Computed values

Sb4SeSTe4 (#6) was studied in PET-OMAD-S+D3(BJ) (machine-learned potential), where its atomic volume equals 27.6 Å³/atom.
Within revTPSS, Al6PdCa (#123) is found to have a density of states within about 0.2 eV of the Fermi energy of 0.290 states/eV per atom.
SnIr3Ca2 (#166) was studied in rMS-RPBEl, where its formation energy from the elements equals -0.36 eV/atom.
Within r2SCAN meta-GGA, Sc2Sr2O5 (#123) is found to have a computed bandgap energy of 2.43 eV.
Pb7Ir2Ca (#139) was studied in DFT (PBEsol), where its K_0 equals 68 GPa.
Within BEEF-vdW, Bi2ScS4 (#166) is found to have a density of states within about 0.2 eV of the Fermi energy of 0.424 states/eV per atom.
Within rVV10, C24Cl16N2 (#14) is found to have a computed minimum direct band gap of 1.387 eV.
Ni3CoCa2 (#12) (+2.4% uniaxial strain along [010]) was studied in HSE06 hybrid DFT, where its total magnetic moment per atom equals 0.08 Bohr magnetons per atom.
Within DFT (PBEsol), SrSnZr2O6 (R3) (at 16 GPa) is found to have a computed minimum direct band gap of 2.684 eV.
Within vdW-DF-C09, Ge2S2TeSe (#26) is found to have a density of states within about 0.4 eV of the Fermi energy of 0.241 states/eV per atom.
Within r2SCAN+D3(BJ), Ta2Sn2SSe7 (#156) (+0.8% biaxial strain in the (0001) plane) is found to have a cell parameter a of 3.677 Å, a lattice parameter c of 24.69 Å, a ρ_calc of 6.801 g/cc, a mean nearest-neighbor separation of 2.633 Å, a shortest Se–neighbor distance in the first coordination shell of 2.629 Å and a longest Se–neighbour distance in the first coordination sphere of 2.673 Å.
Within DFT (PBEsol), MnPdP (P-62m) (remark: not the ground state) is found to have a total magnetic moment per atom of 0.93 Bohr magnetons per atom.
PbB2S4 (#97) (on the lattice of PbB2Se4) was studied in HSE06 hybrid DFT, where its computed bandgap energy equals 2.87 eV.
CB4Cl6O (#160) (at 1 GPa) was studied in PET-OMat-S+D3(BJ) (machine-learned potential), where its atomic volume equals 19.9 Å³/atom. When CB4Cl6O (R3m) at ambient pressure is measured, the volume is 22.69 Å³/atom (292 K, diffraction).
Within rSCAN, Ni2NbSi (#225) is found to have a formation energy from the elements of -0.35 eV/atom.
PdCrMo2N (#123) was studied in MACE-MPA-0 (machine-learned potential), where its lowest Γ-point phonon frequency excluding acoustic modes (imaginary reported as negative) equals 96.29 cm⁻¹.